First-principles data

Q: What does r²SCAN give for Ni₃Pt₅Si₄ [I4̄2m, no. 121] (ordered I4̄2m structure with 42% unlike-atom pairs)?
A: The volume per atom is 14.2 Å^3/atom.

Task: estimate the HSE result for CaGeTe2 [P4/mmm].
Answer: volume per atom 29.7 Å^3/atom

Task: estimate the PET-OMat-S (machine-learned potential) result for Mo₄Au₃O₁₂ [Im3̄, no. 204].
Answer: volume per atom 12.6 Å^3/atom

Q: What does GGA-PBEsol give for Zr₂Ag₂In₃Sn [Fmmm, no. 69]?
A: The volume per atom is 20.2 Å^3/atom.

Q: What does SevenNet-0 (machine-learned potential) give for V₆ON₅ [I4/mmm, no. 139]?
A: The volume per atom is 10.0 Å^3/atom.

Q: What does AM05 give for LaSF [P6₃/mmc, no. 194]?
A: The volume per atom is 19.0 Å^3/atom.
Measurements on LaSF (P4/nmm) find a volume of 19.09 Å³/atom (diffraction).

Task: estimate the LDA result for PbZnTe2 [R3m] (+1% biaxial strain in the (0001) plane).
Answer: volume per atom 33.1 Å^3/atom

Task: estimate the r²SCAN result for Cu₅Zn₄In [P4/mmm, no. 123] (ε_[110] = +1.6%, uniaxial).
Answer: volume per atom 13.3 Å^3/atom

Q: What does r²SCAN give for Cd₃Zn₅S₆Te₂ [P3m1, no. 156] (ε_biax = +1.6% in the (0001) plane)?
A: The volume per atom is 24.4 Å^3/atom.

Q: What does r²SCAN give for MnRuNi2Al4 [P4/mmm]?
A: The volume per atom is 12.6 Å^3/atom.

Q: What does r²SCAN give for Ru₂CoNi₂Al₃ [R3m, no. 160] (ε_[11̄00] = +1%, uniaxial)?
A: The volume per atom is 12.4 Å^3/atom.

Task: estimate the HSE06+D3(BJ) result for C₁₂H₁₂Br₂Cl₂AuN₂ [P1̄, no. 2].
Answer: volume per atom 12.3 Å^3/atom

Q: What does r²SCAN+rVV10 give for C₁₀H₄N₄S₄ [P2₁/c, no. 14] (at 2 gigapascals)?
A: The volume per atom is 11.5 Å^3/atom.
Experiment gives C10H4N4S4 (P21/c) at ambient pressure a volume of 13.06 Å³/atom (291 K, diffraction).

Task: estimate the GGA-PBEsol result for K₂CdSiTe₄ [Fmm2, no. 42].
Answer: volume per atom 31.6 Å^3/atom

Q: What does LDA give for Bi [Pnma, no. 62] (remark: doubtful)?
A: The volume per atom is 32.6 Å^3/atom.
When Bi (R-3m) is measured, the volume is 35.38 Å³/atom (diffraction).

Task: estimate the CHGNet 0.3.0 (machine-learned potential) result for HfPdAg [I4mm] (-0.5% uniaxial strain along [110]).
Answer: volume per atom 18.1 Å^3/atom

Q: What does WC give for CrNiSn [F-43m] (remark: not the ground state)?
A: The volume per atom is 16.1 Å^3/atom.

Q: What does LDA give for KRhSe2 [R-3m]?
A: The volume per atom is 21.7 Å^3/atom.

Task: estimate the Stillinger-Weber (force field) result for Hg2Zn3S5 [R3m] (-3% uniaxial strain along [1-100]).
Answer: volume per atom 21.6 Å^3/atom

Q: What does GGA-PBEsol give for TaNb11 [Immm] (-1% biaxial strain in the (010) plane)?
A: The volume per atom is 17.4 Å^3/atom.

Task: estimate the PET-OMat-S+D3(BJ) (machine-learned potential) result for GaAlSe₃ [Cmc2₁, no. 36].
Answer: volume per atom 23.2 Å^3/atom

Task: estimate the GGA-PBEsol result for MoPd4Ag [Pmmm] (-1.2% biaxial strain in the (010) plane).
Answer: volume per atom 14.7 Å^3/atom

Q: What does TM give for Fe₂InSi [P4/mmm, no. 123] (spin polarization neglected)?
A: The volume per atom is 12.5 Å^3/atom.

Q: What does GGA-PBEsol give for In₃Ga₃NP₄As [P1, no. 1]?
A: The volume per atom is 21.2 Å^3/atom.